Calculated properties

Ni2PtGe [I4/mcm] by r²SCAN -> volume 12.6 Å³ per atom
RbCoO2 [C2/c] by r²SCAN+U -> volume 17.4 Å³ per atom
CaLu2O4 [Cmcm] by PBE -> volume 13.7 Å³ per atom [observed: CaLu2O4 (Pnma): volume = 13.29 Å³/atom (diffraction)]
Mg4FeO5 [Cm] by r²SCAN+U -> volume 9.5 Å³ per atom
CsSb2S4 [P-1] by r²SCAN+rVV10 -> volume 28.1 Å³ per atom
YCo2Ni3Si3 [Cmcm] by r²SCAN -> volume 13.3 Å³ per atom
Ta2VSiC [Cmcm] by r²SCAN -> volume 13.4 Å³ per atom
BiC6F3 [P-1] by r²SCAN+rVV10 -> volume 11.2 Å³ per atom
LiMgPtSb [F-43m] by PBE -> volume 17.9 Å³ per atom
CsDyCdSe3 [Cmcm] by r²SCAN -> volume 32.0 Å³ per atom [observed: volume = 31.00 Å³/atom (153 K, diffraction)]
Mn2Co2Si [I41md] by r²SCAN+rVV10 -> volume 11.5 Å³ per atom
MnCoB [Amm2] by r²SCAN -> volume 9.6 Å³ per atom
LiBeP [P4/nmm] by PBE -> volume 13.0 Å³ per atom [observed: volume = 13.15 Å³/atom (diffraction)]
dolomite-type SrSn(BO3)2 [R-3] by r²SCAN+U -> volume 11.9 Å³ per atom [observed: volume = 11.82 Å³/atom (diffraction)]
copper magnesium tin selenide [I-42m] by r²SCAN -> volume 24.0 Å³ per atom
mullite-type YMn2O5 by r²SCAN+U -> volume 11.0 Å³ per atom